Calculated properties

compound	space group	theory	result	experimental value
Pd	Fm-3m	vdW-DF-cx	isotropic shear modulus 52.0 GPa; isotropic Young's modulus 143 GPa; isotropic Poisson's ratio 0.378; elastic constant C11 235 GPa; elastic constant C12 177 GPa; elastic constant C13 177 GPa	shear modulus 44 GPa (fcc), Young's modulus 112 GPa (fcc, 298 K), Poisson's ratio 0.394 (fcc, 298 K, annealed), C11 227.1 GPa (single crystal, 300 K), C12 177.1 GPa (single crystal, 293 K, ultrasonic)
Tl2TeI6	P2_1/c	r²SCAN-L	volume 43 Å³/atom	volume 40.12 Å³/atom (diffraction)